crystal  space group  system  theory  result  observed
Mg2TeSe  R3m, #160  temperature: 300  Boltzmann equation in PBEsol  directionally averaged lattice thermal conductivity κ_l at room temperature from the phonon BTE with PBEsol force constants 8.60 W m⁻¹ K⁻¹; lowest directional κ_L at room temperature from the PBEsol phonon Boltzmann transport equation 7.32 W m⁻¹ K⁻¹; max/min anisotropy ratio of κ_lat at room temperature from Boltzmann transport calculations using the PBEsol functional 1.26; average phonon linewidth-to-frequency ratio at room temperature from the Boltzmann transport equation with PBEsol 1.12 %; fraction of lattice thermal conductivity due to wave-like tunneling at room temperature from the Boltzmann transport equation with PBEsol 0.71 %  -
silver diphosphide  P21/c, #14  -  HSE06 hybrid DFT  cell volume per atom 19.0 Å³ per atom  volume 18.76 Å³/atom (diffraction)
Ta6MoFe  I4/mmm, #139  -  revTPSS  E_f -0.09 eV per atom  -
Ti3GaN  Cmcm, #63  -  r2SCAN meta-GGA  shear modulus of elasticity 114 GPa; Young's modulus 279 GPa  -
Fe4CoSiB2  I4/mcm  (213) surface  r2SCAN meta-GGA  γ_surf 2.29 J m-2  -
BiCuTe2  P3m1, #156  temperature: 300  r2SCAN+rVV10  max. principal κ_L (300 K, BTE, r2SCAN) 1.56 W m⁻¹ K⁻¹; isotope-pure κ_ph at room temperature, averaged over directions (BTE, r2SCAN) 1.45 W m⁻¹ K⁻¹; 4-phonon to total scattering rate ratio for heat-carrying modes (phonon BTE, r2SCAN, 300 K) 14.1 %; phonon mean-free-path at a normalised accumulated thermal conductivity of 0.5 at room temperature (Peierls–Boltzmann equation, r²SCAN) 38.9 nm; phononic thermal conductivity κ_ph parallel to the crystallographic a axis at room temperature from the BTE at the r2SCAN level 1.56 W m⁻¹ K⁻¹; κ_L along b at room temperature (r2SCAN, phonon BTE) 1.56 W m⁻¹ K⁻¹  -
YCuSi  P63/mmc, #194  -  r2SCAN meta-GGA  shear modulus of elasticity 61 GPa; Young's modulus 151 GPa  -
BeAl2SiN4  I-42m, #121  -  HSE06 hybrid DFT  a-axis lattice thermal conductivity at room temperature (BTE, HSE06) 107.67 W m⁻¹ K⁻¹; HSE06 phonon thermal conductivity in the b direction at room temperature from Boltzmann transport theory 107.67 W m⁻¹ K⁻¹; lattice thermal conductivity along the c axis at room temperature (BTE, HSE06) 126.62 W m⁻¹ K⁻¹; phonon mean free path at 50% cumulative lattice thermal conductivity at room temperature (BTE, HSE06) 134.9 nm; mean phonon thermal conductivity κ_ph at room temperature for isotopically pure material (Boltzmann transport, HSE06) 115.17 W m⁻¹ K⁻¹; 4ph share of the total scattering rate of heat-carrying phonons at room temperature (HSE06 phonon BTE) 2.3 %  -